According to DFT (r2SCAN), Cu₂CaGeTe₄ [No. 121] (biaxially strained by -1.6% in the (100) plane) has a lowest ω_opt(Γ) (< 0 if imaginary) of 22.36 cm^-1.
At the MACE-MPA-0 (machine-learned potential) level, Sr₂GaO₃H [No. 107] shows a c44 of 42.95 GPa, a VRH Poisson's ratio of 0.261, a longitudinal wave speed cL in a polycrystal of 5.432 km s⁻¹, a S-wave velocity of the polycrystalline material of 3.091 km s⁻¹ and a Debye temperature derived from elastic moduli of 422.8 K.
At the r2SCAN+rVV10 level, NbTiMo₂Si₄ [No. 6] shows an average DOS within approximately ±0.2 eV of the Fermi level of 0.502 states/eV per atom.
At the BEEF-vdW level, ZrRhPdPt [No. 47] shows a S-wave velocity of the polycrystalline material of 2.699 km s⁻¹ and a Debye temperature derived from elastic moduli of 353.3 K.
At the PET-OMat-S+D3(BJ) (machine-learned potential) level, RbAu [No. 187] shows a V/N of 40.7 Å³/atom. Measurements on RbAu (Pm-3m) find a volume of 34.64 Å³/atom (diffraction).
According to DD-r2SCANH+SOC, Zn₂Ga₂O₅ [No. 160] (biaxially strained by +1.5% in the (101̄0) plane) has a calculated direct gap Eg,dir of 3.861 eV.
At the DFT-PBEsol level, ordered Rb₀.₅K₀.₅TlCl₂ [No. 10] (remark: doubtful) shows a harmonic mean of the directional hole effective masses of 1.623 m_e.
According to DFT-PBEsol, Ag₃SiF₇ [No. 8] (biaxially strained by +3% in the (100) plane) has a V/N of 14.1 Å³/atom.
According to MACE-MPA-0 (machine-learned potential), BaSr₂CaPt [No. 123] has a lowest ω_opt(Γ) (< 0 if imaginary) of 32.53 cm^-1.
According to PET-MAD-S 1.6 (machine-learned potential), Ba2BeAs2 [Cmc21] has a heat of formation of -1.06 eV/atom.
At the DFT (LDA) level, CrCuTe₄ [No. 10] (+3% biaxial (100) strain at constant perpendicular cell length) shows an average DOS within approximately ±0.2 eV of the Fermi level of 0.413 states/eV per atom, a spin polarization near the Fermi level of -29.45 % and a maximum local spin moment of 2.871 μB.
At the GFN1-xTB (tight binding) level, B₂NP [No. 115] (biaxially strained by +1.5% in the (110) plane) shows a calculated E_gap of 2.34 eV.
At the PET-MAD-S 1.6 (machine-learned potential) level, ordered RbMgAs₀.₅Sb₀.₅ [No. 99] (remark: without LO-TO splitting) shows a highest Γ-point phonon frequency of 271 cm^-1.
At the MACE-MPA-0 (machine-learned potential) level, HfNbF₆ [No. 225] shows a V/N of 19.2 Å³/atom.
According to DFT-PBEsol, SrBiAs [No. 63] has a V/N of 29.5 Å³/atom.
At the DFT (r2SCAN) level, Al₇P₂As₃Sb₂ [No. 160] (biaxially strained by -3% in the (101̄0) plane) shows a c-axis length of 67.94 Å, a density of 3.712 g/cm3, a mean nearest-neighbour distance of 2.419 Å, a min. P–1NN distance of 2.331 Å, a distance from phosphorus to the furthest atom in its first coordination sphere of 2.454 Å and a lattice strain Δd/d0 of the (101̄0) planes of 2.020 %.
At the MACE-MPA-0 (machine-learned potential) level, MoRh₂ [No. 71] (remark: without LO-TO splitting) shows a highest Γ-point phonon frequency of 166 cm^-1.
At the DFT-PBEsol level, ordered ZrS₀.₅Se₀.₅Te [No. 156] (cell parameters taken from Mo₂SSeTe₂) shows an average DOS within approximately ±0.2 eV of the Fermi level of 0.821 states/eV per atom.
According to HSE12s, NaHgSbSe₄ [No. 82] has a calculated E_gap of 2.16 eV.
According to DFT (r2SCAN), YSn [No. 63] (remark: without LO-TO splitting) has a highest Γ-point phonon frequency of 176 cm^-1.
At the hybrid DFT (HSE06) level, Li₃ClIBr [No. 9] shows a calculated E_gap of 5.52 eV.
According to DFT-PBEsol, Ca₃Al₂Se₆ [No. 146] has an electron effective mass of 0.27 m_e.
According to r2SCAN+D3(BJ), NaLiH₄O₂BrI [No. 6] (pressure: 8 GPa) (remark: without LO-TO splitting) has a highest Γ-point phonon frequency of 3510 cm^-1.
According to evGW0@PBEsol, BaO [No. 176] has a calculated E_gap of 2.86 eV. Experiment gives BaO (rocksalt, Fm-3m) a band gap of 4.0 eV.